| crystal | symmetry | case | method | remark | result | measured |
|---|---|---|---|---|---|---|
| CaCd₂P₂ | P3̄m1 | external pressure of 6 GPa | PBEsol | doubtful | ⟨ε∞⟩ 12.04; long-wavelength refractive index n∞ averaged over polarisation directions 3.469 | - |
| RuNbO₄ | P2₁/c | - | PBEsol | doubtful | density of states within about 0.4 eV of the Fermi energy 0.590 states/eV per atom; spin polarization P close to the Fermi level -12.78 % | - |
| Nb4AlC3 | P63/mmc | +1.5% uniaxial strain along [1-100], other dimensions held | PBE | - | density of states within about 0.4 eV of the Fermi energy 0.288 states/eV per atom | - |
| ZnO | P4/nmm | - | PBE+D3(BJ) | without LO-TO splitting | highest Γ-point phonon frequency 558 cm^-1 | ZnO (P63mc): highest zone-centre phonon 551.7 cm⁻¹ (single crystal, 10 K, inelastic neutron scattering) |
| K₈SeS₃ | Pm3̄m | - | revPBE | - | electron effective mass 0.37 m_e | - |
| BaTi₃O₆ | P4/mmm | - | PBE+U | - | largest single-site spin moment (m_max) 1.795 μ_B | - |
| CuInIr₄O₈ | F4̄3m | - | MACE-MPA-0 (machine-learned potential) | - | isotropic shear modulus μ (Hill approximation) 12.33 GPa; isotropic Young's modulus in the Voigt–Reuss–Hill (VRH) scheme 35.87 GPa; single-crystal elastic constant C11 154.2 GPa; single-crystal elastic constant C12 122.8 GPa; single-crystal elastic constant C44 10.48 GPa; Poisson's ratio (Hill) 0.455 | - |
| NbWO₄ | I4̄m2 | - | r2SCAN | - | average volume per atom 11.2 Å³ per atom | - |
| In₃Ag₅O₄ | C2/m | - | MACE-MPA-0 (machine-learned potential) | - | average volume per atom 19.6 Å³ per atom | - |
| FeSe | - | two-dimensional structure, strained -1% along both in-plane axes | PBEsol | doubtful | work function 4.34 eV | - |
| EuPtAlGe₂ | Imm2 | - | r2SCAN | doubtful: it includes the strain energy of another functional's geometry | formation energy -0.80 eV/atom | - |
| InAl₃P₄ | Pm | external pressure of 0.5 GPa | PBEsol | - | maximum distance from P to its first-shell neighbors 2.529 Å; volumetric change -0.605 % | - |
| Bi2Se3 | Pnma | - | r2SCAN+rVV10 | doubtful | hole eff. mass (directional harmonic avg.) 0.549 m_e | Bi2Se3 (R-3m): hole mass 0.125 m_e |
| PdSe | P4₂/m | [100] axis strained uniaxially by -2% | PBEsol | - | density of states within about 0.4 eV of the Fermi energy 0.224 states/eV per atom; strain-induced change in total energy 1.684 meV per atom; applied uniaxial stress (σ > 0 for tension) -1.317 GPa | - |
| Cd4ZnTe5 | Imm2 | - | optB88-vdW | - | calculated smallest direct gap 0.574 eV | Cd0.8Zn0.2Te (alloy, F-43m): optical gap 1.57 eV (300 K, transmission cut-on energy, optical transmission) |
| Pb₆SiO₈ | P6₃mc | in the Sn₆SiO₈ lattice | PBEsol | - | hole eff. mass (directional harmonic avg.) 1.746 m_e | - |